Calculated properties

monoclinic ZnMnCrO4 [C2/c, No. 15] / HSE06 / calculated band gap 2.77 eV
hexagonal TiBr3 [P6_3/mcm, No. 193] / r2SCAN+rVV10 / ρ 4.19 g/cm3 / decomposition energy ΔEd (compound minus competing phases) 100 meV/atom / cohesive energy per atom 3.68 eV atom⁻¹ [measured: TiBr3 (phase not stated): cohesive energy = 3.41 eV per atom (heats of formation); TiBr3 (rhombohedral, R-3): density = 4.24 g/cm³ (X-ray diffraction)]
tetragonal RbLiMnO2 [I-4m2, No. 119], start: HSE06 / spin-polarised G₀W₀@HSE06 / onset of empty d states above EC in HSE06-based G0W0 1.96 eV
RbCu2VSe4 [Ama2] / PBE / total magnetic moment per atom 0.00 μB per atom
tetragonal NiHf2N2 [I4/mmm, No. 139] / r2SCAN / cell volume per atom 11.7 A^3/atom
tetragonal CsHg3Cl5 [I4mm, No. 107] / HSE06 / calculated minimum direct band gap 3.12 eV
LiGaH4 [Cmcm] / HSE06 / calculated band gap 5.68 eV
tetragonal Cs2CdTl7 [P4mm, No. 99] / r2SCAN / total magnetic moment per atom 0.00 μB per atom
Au4Al [P-421c] / r2SCAN / ρ 15.49 g/cm3 / decomposition energy ΔEd (compound minus competing phases) 60 meV/atom / cohesive energy per atom 3.61 eV atom⁻¹ / density of states at the Fermi energy 0.34 per eV per atom [measured: Au4Al (cubic): density = 16.38 g/cm³ (X-ray density from lattice constant)]
tetragonal VFe3Ni4 [I4/mmm, No. 139] / r2SCAN+rVV10 / cell volume per atom 11.2 A^3/atom
KRh6Ge4 [P-6m2] / r2SCAN / cell volume per atom 15.7 A^3/atom
trigonal Co2CuAl3 [P-3m1, No. 164] / r2SCAN / incompressibility 159 GPa
FeCoRuGe [F-43m] / r2SCAN / maximum local magnetic moment 3.14 μ_B / μ_0M_s 1.16 T / absolute spin polarisation at the Fermi level 100 % / E(lowest non-FM order) − E(FM) 180 meV per magnetic atom [measured: saturation moment per atom = 1.25 μB (5 K, isothermal magnetisation)]
tetragonal Ta3Ni6C2 [I4/mmm, No. 139] / r2SCAN / total magnetic moment per atom 0.00 μB per atom
hexagonal CaPtO3 [P6_322, No. 182] / HSE06 / cell volume per atom 13.8 A^3/atom [measured: CaPtO3 (Cmcm): volume = 11.40 Å³/atom (diffraction)]
tetragonal LaZnSb [P4/nmm, No. 129], compare: mixture / PBEsol against the same mixture / PBEsol decomposition energy ΔE_decomp (compound minus competing-phase mixture) 240 meV/atom
trigonal Eu2O2Se [P-3m1, No. 164] / PBEsol / f-electron excitation energy to the unoccupied bands in the Hubbard-I approximation 7.9 eV
monoclinic Y2NiMnO6 [P2_1/c, No. 14] / PBE / E_f -2.48 eV atom⁻¹
orthorhombic LiCoNbO4 [P2_12_12_1, No. 19] / r2SCAN+U (remark: the magnetic order is undecided) / total magnetic moment per atom 0.00 μB per atom
hexagonal NbTc3 [P6_3/mmc, No. 194] / r2SCAN / cell volume per atom 15.1 A^3/atom
MgFeBeH6 [I-4] / r2SCAN / ρ 2.74 g/cm3 / decomposition energy ΔEd (compound minus competing phases) 123 meV/atom / cohesive energy per atom 2.76 eV atom⁻¹
cubic CaCdCr4Te8 [F-43m, No. 216] / r2SCAN fit to orders, Monte Carlo / Curie point from a fit to magnetic orderings 241 K
CoPd [P4/mmm] / r2SCAN / maximum local magnetic moment 2.17 μ_B / μ_0M_s 1.06 T / absolute spin polarisation at the Fermi level 64 % / E(lowest non-FM order) − E(FM) 72 meV per magnetic atom [measured: CoPd (phase not stated): saturation moment per atom = 1.16 μB; CoPd (phase not stated): ordered moment = 2 μB (for Co, neutron diffraction)]
EuIr4Ge2 [Cmmm] / r2SCAN / cell volume per atom 16.9 A^3/atom
double perovskite Ba2YUO6 / r2SCAN / cell volume per atom 16.7 A^3/atom
orthorhombic BaSc2O4 [Cmcm, No. 63] / PBE / ρ 5.04 g/cm3 / decomposition energy ΔEd (compound minus competing phases) 85 meV/atom / cohesive energy per atom 6.45 eV atom⁻¹
CaY2ZrO6 [R3] / r2SCAN / cell volume per atom 14.0 A^3/atom
La3MgBi5 [P63/mcm] / r2SCAN+rVV10 / calculated band gap 0.00 eV
tetragonal Cs2CaCrF6 [I4/mmm, No. 139] / r2SCAN+U (remark: the magnetic order is undecided) / maximum local magnetic moment 3.13 μ_B / μ_0M_s 0.27 T / E(lowest non-FM order) − E(FM) 0.0 meV per magnetic atom
SrInC6Se2 [P3] / r2SCAN+rVV10 / total magnetic moment per atom 0.00 μB per atom
orthorhombic AgCrSbS4 [Imma, No. 74] / r2SCAN / total magnetic moment per atom 0.30 μB per atom
Li3FeSb2 [I-42d] / r2SCAN / maximum local magnetic moment 3.38 μ_B / μ_0M_s 0.00 T / E(lowest non-FM order) − E(FM) -368 meV per magnetic atom